Formula	Symmetry	System	Method	Remark	Result	measured
NiSc	Pm3̄m	-	hybrid DFT (HSE06)	-	formation enthalpy -0.50 eV atom⁻¹	formation enthalpy -89.3 kJ/mol (give or take 0.024, by direct synthesis calorimetry)
AlSc₂Ga₂N₅	R3m	-	PET-OMat-S (machine-learned potential)	-	C44 113.3 GPa; Voigt-Reuss-Hill Poisson ratio ν_VRH 0.240; longitudinal sound velocity vl (polycrystalline) 8.360 km/s; aggregate shear-wave velocity VS 4.891 km/s; elastic Debye temperature θD 744.2 K	-
In₃Zn₂	P3̄m1	-	DFT (PBEsol)	without LO-TO splitting	highest phonon wavenumber at q = 0 (without LO–TO splitting) 144 cm⁻¹	-
Si₄GeC₃	P4̄3m	-	r²SCAN+D3(BJ)	-	average DOS within approximately ±0.2 eV of the Fermi level 0.123 states/eV per atom	-
ZrIr2In	I4/mmm	-	DFT (LDA)	-	formation enthalpy -0.66 eV atom⁻¹	-
bismuth oxyselenide (Bi₂O₂Se)	I4/mmm	applied [001]–[110] shear of +4.5%	DFT (PBEsol)	-	energy difference ΔE with respect to the unstrained lattice 2.330 meV/atom; τ 0.964 GPa	-
CoFe₃B₂	Fmm2	-	SCAN	-	average DOS within approximately ±0.4 eV of the Fermi level 0.539 states/eV per atom; electron spin polarization in an energy window around EF -55.11 %; largest single-site spin moment (m_max) 2.566 μ_B	-
Al5P2As2Sb	Imm2	-	DFT (PBEsol)	doubtful	ε(0) 11.8	-
ZnIrFeTi	F4̄3m	-	r²SCAN+rVV10	doubtful	magnetic moment per atom 0.41 Bohr magnetons per atom	-
PbMgCs₂Te₄	I4̄2m	-	DFT (PBEsol)	-	shear modulus (VRH average) 7.52 GPa; Young's modulus E in the Hill approximation 19.57 GPa; C11 29.24 GPa; C12 9.61 GPa; C13 7.57 GPa	-
Zn₂CdBe₂S₅	R3m	-	r²SCAN+D4	-	volume 18.3 A^3/atom	-
stannous chloride (SnCl₂)	C2/m	(100) biaxial strain, ε∥ = +2.4%, ε⊥ = 0	DFT (LDA)	-	lowest ω_opt(Γ) (< 0 if imaginary) 26.18 cm⁻¹	-
CoIrV	P6₃/mmc	-	DFT (LDA)	-	formation enthalpy -0.46 eV atom⁻¹	-
WMoRu2	P4/mmm	-	PET-OMat-S (machine-learned potential)	-	lowest ω_opt(Γ) (< 0 if imaginary) 110.4 cm⁻¹	-
Ga₂Au₂LaSr	P3̄m1	-	BLYP	-	volume 26.7 A^3/atom	-
Rh₃Zr	Pm3̄m	cell parameters taken from TiRh₃	DFT (r2SCAN)	without LO-TO splitting	highest phonon wavenumber at q = 0 (without LO–TO splitting) 260 cm⁻¹	-